Simulation summary

Formula & Space group & Theory & Result & expt. \\
\hline
Ba$_3$CuMnSbO$_9$ & Cmc2$_1$ & r2SCAN meta-GGA & theoretical bandgap 0.4 eV & - \\
GaAlSiO4 & P63 & HSE06 hybrid DFT & theoretical direct gap E$_g$^dir 4.97 eV & - \\
Li$_3$SbSe$_4$ & I-42m & HSE06 hybrid DFT & net magnetic moment μ 0.0 μB/atom & - \\
U3IrPt2Sn3 & P-6 & DFT (PBE) & volume per atom 22 Å³ per atom & - \\
NiCoFeO$_4$ & Cm & r²SCAN+U & ΔH$_f$ -1.4 eV atom⁻¹ & - \\
KCrVO$_6$ & P2$_1$ & r²SCAN+rVV10 & ΔH$_f$ -2.2 eV atom⁻¹ & - \\
Cs$_3$NiO$_3$ & C2/m & r2SCAN meta-GGA & density ρ 5.21 g/cm3; energy relative to the most stable decomposition products 9 meV atom⁻¹; cohesive energy per atom 3.45 eV atom⁻¹ & - \\
C$_6$H$_3$N$_2$Cl & P1 & r²SCAN+D4 & density ρ 1.55 g/cm3; energy relative to the most stable decomposition products 520 meV atom⁻¹ & - \\
Na$_3$RuAs$_2$ & Ibam & the learned potential PET-MAD, at its own relaxed structure and not DFT's & MLIP-relaxed volume 23.04 Å³ per atom; formation energy from a machine learning potential at its own optimized geometries -0.444 eV atom⁻¹; energy relative to competing phases from a machine-learning potential at its own optimized geometries 70 meV atom⁻¹ & - \\
Mn$_5$RhPd$_2$ & I4/mmm & r2SCAN meta-GGA & ΔH$_f$ -0.3 eV atom⁻¹ & - \\
LiIrPb & Pnma & r2SCAN meta-GGA & volume per atom 19 Å³ per atom & - \\
LiBaPO$_4$ & P6$_3$ & DFT (PBE) & volume per atom 14 Å³ per atom & - \\
Sr$_2$CoGaO$_5$ & Pnma & r²SCAN+U & theoretical direct gap E$_g$^dir 1.38 eV & - \\
BeNb$_2$O$_4$ & Pmc2$_1$ & the learned potential PET-MAD, at its own relaxed structure and not DFT's & average atomic volume at the MLIP-relaxed geometry 10.58 Å³ per atom; energy of formation from structural optimisation using only a machine-learning force field -2.568 eV atom⁻¹; energy above the convex hull after relaxation with a machine-learned potential alone 112 meV atom⁻¹ & - \\
Cs7Au5O2 & Immm & DFT (PBE) & volume per atom 38 Å³ per atom & volume 35.40 Å³/atom (diffraction) \\
TiTa$_2$Ru$_3$ & P-3m1 & DFT (PBE) & ΔH$_f$ -0.4 eV atom⁻¹ & - \\
Mg$_2$NbN$_3$ & Cmc2$_1$ & HSE06 hybrid DFT & ΔH$_f$ -1.1 eV atom⁻¹ & - \\
Cs$_3$VO(CO$_3$)(O$_2$)$_2$ & Cm & HSE06 hybrid DFT & theoretical direct gap E$_g$^dir 4.23 eV & - \\
K$_3$Ni$_2$F$_8$ & Amm2 & r²SCAN+U & ΔH$_f$ -2.6 eV atom⁻¹ & - \\
Li$_2$PdO$_3$ & C2/m & r2SCAN meta-GGA & theoretical bandgap 1.9 eV & band gap 2.29 eV (UV-vis diffuse reflectance) \\
CuPt-ordered In$_{0.5}$Al$_{0.5}$P & R3m & HSE06 hybrid DFT & theoretical direct gap E$_g$^dir 2.45 eV & In0.5Al0.5P (alloy, F-43m): smallest direct gap 2.69 eV (film, 5 K) \\
Cs$_2$YbCl$_4$ & I4/mmm & DD-r²SCANH with spin-orbit coupling & theoretical bandgap 4.3 eV & - \\
(POCl$_3$)(Cl$_2$) & P1 & r²SCAN+D4 & volume per atom 29 Å³ per atom & - \\
Ba$_2$LuNbO$_6$ & I4/m & HSE06 hybrid DFT & theoretical direct gap E$_g$^dir 4.64 eV; density ρ 7.22 g/cm3; energy relative to the most stable decomposition products -73 meV atom⁻¹ & - \\